Computed values

Crystal, Symmetry, System, Theory, Remark, Result, observed
Ni2SiO4, Fd-3m, -, revPBE+D3, D3 may have made this false, ΔH_f -1.46 eV/atom, "formation enthalpy -1390 kJ/mol, or -2.058 eV/atom (powder, 298.15 K)"
C15 CaAl2, -, -, "BEEF-vdW, with its ensemble's spread", -, ΔH_f -0.32 eV/atom, formation enthalpy -100 kJ/mol
tetragonal bismuth oxyiodide, P4/nmm, -, "PBEsol, harmonic, on the crystal relaxed again in that", -, top Γ-point phonon frequency ν_max with the long-range dipole-dipole (LO-TO) correction 480 cm-1, -
cubic silicon pyrophosphate, Pa-3, -, B3LYP, -, cell volume per atom 11.4 Å³/atom, SiP2O7 (P21/c): volume 10.88 Å³/atom (diffraction)
iron phosphorus trisulfide, C2/m, -, PBEsol, without LO-TO splitting, top zone-centre optical mode 504 cm-1, "highest zone-centre phonon 579 cm⁻¹ (single crystal, 295 K, Raman)"
alpha-sodium tetraborate, -, -, "PET-OMat (a learned potential that was trained on PBE), at its own relaxed structure and not DFT's", -, ΔH_f -2.37 eV/atom, "formation enthalpy -777.7 kcal/mol (298 K, crystalline)"
fcc iridium, Fm-3m, -, RPBE, -, bulk elastic modulus 333 GPa, "bulk modulus 371 GPa (fcc, 298 K, annealed)"
TiFe, Pm-3m, -, RPBE, -, cell volume per atom 13.2 Å³/atom, volume 13.18 Å³/atom (diffraction)
strontium hydroxide, Pnma, -, PBE, -, calculated electronic band gap 4.04 eV, -
KEuPSe4, P21/m, -, r²SCANh, -, total magnetic moment per atom 1.00 μB/atom, -
CrCl2, Pnnm, -, PBE+D3, D3 may have made this false, cell volume per atom 21.4 Å³/atom, volume 23.00 Å³/atom (diffraction)
titanium tin carbide MAX phase, -, -, PBE, -, shear modulus of a randomly oriented polycrystal 92.2 GPa; E_iso 226 GPa; polycrystalline Poisson's ratio ν 0.223; stiffness matrix element C11 261 GPa; stiffness matrix element C12 82.0 GPa; stiffness matrix element C13 69.8 GPa, "shear modulus 83.9 GPa, Young's modulus 207.4 GPa, Poisson's ratio 0.24"
CsBa2SnS4Cl, P21/c, -, r²SCAN+rVV10, -, ΔH_f -1.87 eV/atom, -
zirconium tin carbide MAX phase, -, -, BEEF-vdW, -, a-axis lattice constant 3.382 Å; c-axis lattice parameter 14.713 Å, "a = 3.358, c = 14.57 Å (211 MAX phase)"
KGaSnSe4, I222, lattice parameters and atomic positions from r2SCAN+rVV10, HSE06, -, calculated E_g (direct) 2.63 eV, "KGaSnSe4 (γ, cubic, Pa-3): band gap 2.1 eV"
orthorhombic CaCl2, Pnnm, -, HSE06+D3, -, calculated electronic band gap 7.04 eV, "band gap 10.5 eV (single crystal, XPS and quantum yield)"
rubidium metaborate, R-3c, -, "BEEF-vdW, with its ensemble's spread", -, ΔH_f -2.30 eV/atom, formation enthalpy -971 kJ/mol (298 K)
palmierite-type strontium phosphate, -, -, HSEsol, -, ΔH_f -3.11 eV/atom, formation enthalpy -980 kcal/mol (298 K)
tetragonal yttrium phosphate, -, -, vdW-DF-cx, -, cell volume per atom 11.9 Å³/atom, volume 11.87 Å³/atom (diffraction)
potassium hexaboride, Pm-3m, -, r2SCAN, -, atomization energy per atom 5.49 eV/atom, -
Bi3(TeO6)(BO3), P63, -, HSEsol, -, calculated electronic band gap 3.98 eV, -
Sr2SnS3F2, Pnma, -, HSEsol, -, a-axis lattice constant 5.888 Å; cell parameter along the b axis 18.748 Å; c-axis lattice parameter 5.888 Å, "a = 5.936, b = 18.842, c = 5.949 Å (diffraction, on the paper's own axes)"
Fe3Si, Fm-3m, -, PBE, -, bulk elastic modulus 220 GPa, -
delta-vanadium nitride, -, -, r²SCAN0, -, calculated electronic band gap 2.69 eV, "band gap 0 eV (NaCl type, a metal, no gap)"
monoclinic double perovskite strontium yttrium niobate, -, crystal structure from r2SCAN with D4 dispersion, r2SCAN, "of the electrons alone, at long wavelengths", index of refraction 2.06; birefringence 0.0106, -
cubic perovskite KMnF3, Pm-3m, -, r²SCANh, -, cell volume per atom 14.5 Å³/atom, "volume 14.66 Å³/atom (190 K, diffraction)"
galenobismutite (PbBi2S4), -, -, optB88-vdW, -, stiffness matrix element C33 84.3 GPa; stiffness matrix element C44 36.0 GPa; stiffness matrix element C66 22.9 GPa, -
yttrium barium copper oxide, Pmmm, -, optB86b-vdW, -, a-axis lattice constant 3.808 Å; cell parameter along the b axis 3.898 Å; c-axis lattice parameter 11.595 Å, "a = 3.82, b = 3.88, c = 11.662 Å (diffraction, on the paper's own axes)"
columbite nickel niobate, -, -, AM05, -, site-resolved spin magnetic moment of Ni 1.48 μB, -
ErAu, Pm-3m, -, revPBE+D3, -, ΔH_f -0.85 eV/atom, -
monoclinic potassium chlorate, -, -, revPBE+D3, -, cell volume per atom 18.1 Å³/atom, volume 17.05 Å³/atom (diffraction)
orthorhombic perovskite NaOsO3, -, -, HSE06+D3, -, stiffness matrix element C33 289 GPa; stiffness matrix element C44 78.9 GPa; stiffness matrix element C66 84.9 GPa, -